Cd2HgZnSTe3 in Amm2 / GGA-PBEsol / atomic volume 30.1 Å³ per atom
Y₂C₃N₆ in C2/m, -1.2% isotropic strain within the (001) plane / GGA-PBEsol / atomic volume 12.2 Å³ per atom
RbCN in Pmmn / AM05 / atomic volume 27.1 Å³ per atom
LuPd₂Ag in P4/mmm / GGA-PBEsol / atomic volume 16.8 Å³ per atom
Al₃PAsSb in Cm / GGA-PBEsol / atomic volume 24.0 Å³ per atom
Sc₄Ir in P1̄ / r2SCAN+rVV10 / atomic volume 21.4 Å³ per atom
CuAu₅ in Cmmm / r2SCAN+rVV10 / atomic volume 16.3 Å³ per atom
CsIrSe₂ in R3̄m / r2SCAN meta-GGA / atomic volume 25.5 Å³ per atom
NaKCl2 in R-3m / WC / atomic volume 26.1 Å³ per atom
CsClF₆ in R3̄m, uniaxially strained by +2% along [112̄0] / HSE06 hybrid DFT / atomic volume 19.4 Å³ per atom
ordered AlP₀.₇₅As₀.₂₅ in R3m, under an applied pressure of 8 GPa / GFN1-xTB (tight binding) / atomic volume 19.6 Å³ per atom
lonsdaleite-type tin / WC / atomic volume 35.5 Å³ per atom; vs experimental value: Sn (I41/amd): volume 27.06 Å³/atom (298 K, diffraction)